Simulation summary

According to r²SCAN, Sr<sub>2</sub>Cu<sub>2</sub>IrO<sub>5</sub> in C2/m, No. 12 has a density of 7.39 g/cm³, an energy above competing phases of 88 meV/atom, a cohesive energy of 4.89 eV/atom and a states at Fermi level of 0.31 per eV per atom.
According to r²SCAN, 6H-BaOsO<sub>3</sub> has a calculated band gap of 0.00 eV. In experiments on BaOsO3 (Pm-3m), the band gap is 0 eV (a metal, no gap).